- Hf2InN (P63/mmc): r2SCAN average Bader volume of Hf 14.7 Å^3, average Bader volume of In 25.6 Å^3, average Bader volume of N 12.0 Å^3
- Zr3NiRhPdAl3 (P-6): r2SCAN bulk modulus B 151 GPa
- Fr₃ScS₃ (C2/m, #12): r2SCAN+rVV10 Sc 3d orbital occupancy per atom 1.7, S 3p orbital occupancy per atom 5.1, DOS-weighted average of E − E_VBM over occupied S 3p states -0.88 eV
- Tl₅PaS₅ (C2/m, #12): r2SCAN+rVV10 average Bader volume of Tl 31.9 Å^3, average Bader volume of Pa 19.2 Å^3, average Bader volume of S 28.0 Å^3
- PrTiGe (P4/nmm, #129): r2SCAN volume 23.1 Å3/atom [measured: volume 22.24 Å³/atom (diffraction)]
- C4H3NO3 (P21/c): r2SCAN+rVV10 mean net atomic charge of C from Bader analysis 1.03 e, mean net atomic charge of H from Bader analysis 0.28 e, mean net atomic charge of O from Bader analysis -1.21 e, mean net atomic charge of N from Bader analysis -1.35 e
- tetragonal perovskite bismuth cobaltate: r2SCAN+U stiffness matrix element C11 183 GPa, stiffness matrix element C12 96.2 GPa, stiffness matrix element C13 48.8 GPa, stiffness matrix element C33 102 GPa, stiffness matrix element C44 21.3 GPa, stiffness matrix element C66 92.8 GPa
- CeNiNpO₆ (P3̄1c, #163): r2SCAN+U O quadrupolar coupling constant CQ (absolute value) 2.23 MHz, highest pure quadrupole resonance frequency of oxygen 0.668 MHz
- Ru₃IrGa₄ (Pmmm, #47): r2SCAN optical reflectivity R at 450 nm 44 %, optical reflectivity R at 550 nm 36 %, optical reflectivity R at 633 nm 29 %, optical reflectivity R at 650 nm 29 %
- Pr3Co3Ga (Cmcm): r2SCAN stiffness matrix element C44 17.2 GPa, stiffness matrix element C55 11.4 GPa, stiffness matrix element C66 20.7 GPa
- YPd₆Au₅ (Cmmm, #65): r2SCAN optical dielectric constant (real part, 633 nm) -1.8, ε″(633 nm) 21
- tin(II) bromide iodide (P3m1, #156): r2SCAN+rVV10 effective mass of electrons 0.41 m_e